| Crystal | Symmetry | Functional | Volume per atom [Å^3/atom] | observed |
|---|---|---|---|---|
| MgCdGe2P4 | I-4 | r2SCAN+rVV10 | 22.0 | - |
| Mg2Co3Si | P63/mmc | r2SCAN meta-GGA | 13.2 | - |
| TaFeB<sub>3</sub> (tantalum iron boride) | Cmcm | r2SCAN meta-GGA | 8.8 | - |
| B<sub>6</sub>Ca<sub>6</sub>CrO<sub>18</sub>Sc | R-3 | HSE06 hybrid DFT | 11.0 | - |
| PbTb2Te4 | #10 | r2SCAN+rVV10 | 35.4 | - |
| CsTbS2 | P63/mmc | r2SCAN meta-GGA | 29.3 | - |
| Ta-Pd-In compound TaPd<sub>6</sub>In | P4/mmm | r2SCAN meta-GGA | 15.6 | - |
| Fe-Ni compound Fe<sub>5</sub>Ni<sub>4</sub> | I4/mmm | r2SCAN meta-GGA | 11.2 | - |
| C<sub>6</sub>Ca<sub>3</sub>FeMg<sub>2</sub>O<sub>18</sub> | P-1 | r2SCAN+U | 10.8 | - |
| lithium scandium oxide | I4<sub>1</sub>/amd | r2SCAN+rVV10 | 10.0 | - |
| Ce<sub>2</sub>InO<sub>2</sub> (cerium indium oxide) | I4/mmm | HSE06 hybrid DFT | 22.9 | - |
| O<sub>32</sub>S<sub>8</sub>Te<sub>7</sub>Zr | P1 | HSE06 hybrid DFT | 15.6 | - |
| AsBa<sub>2</sub>IS<sub>3</sub> | Pnma | r2SCAN+rVV10 | 30.0 | - |
| AgBa<sub>3</sub>Cr<sub>4</sub>O<sub>32</sub>P<sub>8</sub> | P1 | HSE06 hybrid DFT | 13.5 | - |
| Cu<sub>8</sub>As (copper arsenide) | I4/mmm | r2SCAN meta-GGA | 12.0 | - |
| disodium metasilicate | Cmc2<sub>1</sub> | HSE06+D3 | 12.3 | volume = 12.58 Å³/atom (diffraction) |
| AgIn2AsS2 | I-4m2 | r2SCAN+rVV10 | 25.5 | - |
| Pr-Hg-Tl compound PrHgTl | P-62m | r2SCAN meta-GGA | 27.6 | - |
| molybdenum digermanide | P6<sub>2</sub>22 | r2SCAN meta-GGA | 15.0 | MoGe2 (Pnma): volume = 15.65 Å³/atom (diffraction) |
| Na<sub>2</sub>Mn<sub>3</sub>O<sub>7</sub> (sodium manganese oxide) | P-1 | r2SCAN+U | 11.4 | volume = 11.43 Å³/atom (diffraction) |
| Ag8Zn3Sc4VF28 | P-1 | r2SCANh | 13.9 | - |
| Ba-Pt compound BaPt | P6<sub>3</sub>/mmc | r2SCAN meta-GGA | 31.0 | volume = 30.01 Å³/atom (293 K, diffraction) |
| Mg-In compound MgIn<sub>2</sub> | I4/mmm | r2SCAN meta-GGA | 23.9 | - |
| nickel tungsten oxide | P2/c | r2SCAN+U+rVV10 | 10.6 | volume = 10.65 Å³/atom (diffraction) |